Simulation summary

- Co2 W1 Zn1 (space group Fm$\bar{3}$m, cubic): r²SCAN site magnetic moment (max.) 1.13 μ_B, magnetization 0.47 T, abs((N_↑ − N_↓)/(N_↑ + N_↓)) at E$_{F}$ 95 %, energy change from FM to the most stable non-FM ordering 98 meV per magnetic atom
- α-CoSn$_{3}$: r²SCAN calculated band gap 0.00 eV [expt.: CoSn3 (phase not stated): band gap = 0 eV (metallic, no gap)]
- Ga1 Ir5 Ta4 (space group P2/m, monoclinic): r²SCAN E$_{form}$ -0.59 eV atom⁻¹
- NiCo3Te8 (space group P2/m): r²SCAN site magnetic moment (max.) 1.10 μ_B, magnetization 0.07 T, abs((N_↑ − N_↓)/(N_↑ + N_↓)) at E$_{F}$ 32 %
- Al3 Sr1 (space group P6$_{3}$/mmc, hexagonal): r²SCAN bulk modulus B 57 GPa
- Au1 Cl1 O12 Ti6 (space group C2/c, monoclinic): HSE06 E$_{form}$ -2.86 eV atom⁻¹
- Ba1 Te4 Tm2 (space group Pnma, orthorhombic): HSE06 (remark: 4f levels left out) calculated smallest direct band-gap energy E$_{g}$,dir 1.34 eV, calculated E$_{g}$ (with SOC) 1.11 eV
- Gd$_{3}$Al$_{5}$O$_{12}$ garnet: PBEsol ΔSCF, scaled to measurement estimated lowest 4f→5d absorption energy of Ce³⁺ 2.56 eV
- Er1 F1 O1 (301) (space group Pnma, orthorhombic): r²SCAN surface energy σ 1.07 J/m^2
- O16 Ru4 Ta3 Ti1 (space group Pmm2, orthorhombic): r²SCAN E$_{form}$ -2.22 eV atom⁻¹
- C3 Ta2 W1 (space group P6$_{3}$mc, hexagonal): PBEsol average volume per atom 10.7 Å³ per atom
- Ca1 O5 Ti2 (space group Pmmn, orthorhombic): HSE06 calculated band gap 4.83 eV
- As1 Na1 Si1 Te1 (space group Pca2$_{1}$, orthorhombic): r²SCAN modulus of rigidity (G) 10 GPa, Young's modulus of elasticity 26 GPa
- Mg1 S3 Te1 Zn3 (space group P3m1, trigonal): r2SCAN+rVV10 D$_{calc}$ 4.14 g/cm3, E$_{compound}$ − E$_{competing}$ phases 74 meV atom⁻¹, cohesion energy 3.30 eV atom⁻¹
- Ni2Nb9S6 (space group P-62m): r2SCAN+rVV10 D$_{calc}$ 6.23 g/cm3, E$_{compound}$ − E$_{competing}$ phases -11 meV atom⁻¹, cohesion energy 6.15 eV atom⁻¹, DOS(E$_{F}$) 0.38 per eV per atom
- Mo2 Zn1 (space group P2$_{1}$/m, monoclinic): r²SCAN net magnetic moment μ 0.00 μB/atom